crystal; symmetry; case; theory; remark; result; experiment
VBN2; P-6m2; -; LDA; "not the ground state; doubtful: it relaxed to a cell whose proportions differ from the given one's by over 8%"; "total DOS at the Fermi energy 0.749 states/eV per atom; Fermi-surface average of v_F 3.310 10⁵ m/s; maximum atom-resolved spin moment 0.000 μ_B"; -
BaTiO2S; P4/mmm; -; GGA-PBE; -; conduction-band effective mass 0.40 mₑ; -
SnSiC2; P-6m2; -; LDA; -; "c33 35.90 GPa; c44 7.08 GPa"; -
cubic BaTiO3; Pm-3m; -; SevenNet-0 (machine-learned potential); -; formation energy -3.13 eV/atom; BaTiO3 (P4mm): formation enthalpy = -1659.8 kJ/mol, or -3.4405 eV/atom (298 K)
Au3InSb; P2/m; +1.5% uniaxial strain along [001]; GGA-PBEsol; doubtful; ΔE vs. the undeformed cell 0.797 meV per atom; -
tetranickel nitride; P-43m; -; GGA-PBE; -; formation energy 0.20 eV/atom; -
rock-salt PbSe; Fm-3m; -; rev-vdW-DF2; -; cell volume per atom 29.3 A^3/atom; volume = 28.67 Å³/atom (298 K, diffraction)
Fe6CoPd; Amm2; +0.75% shear strain between [100] and [010]; GGA-PBEsol; -; "electronic density of states near the Fermi level (within about 0.2 eV) 0.765 states/eV per atom; degree of spin polarisation around E_F -53.63 %; maximum atom-resolved spin moment 2.712 μ_B; ΔE vs. the undeformed cell 0.271 meV per atom; shear stress σ_s 0.995 GPa"; -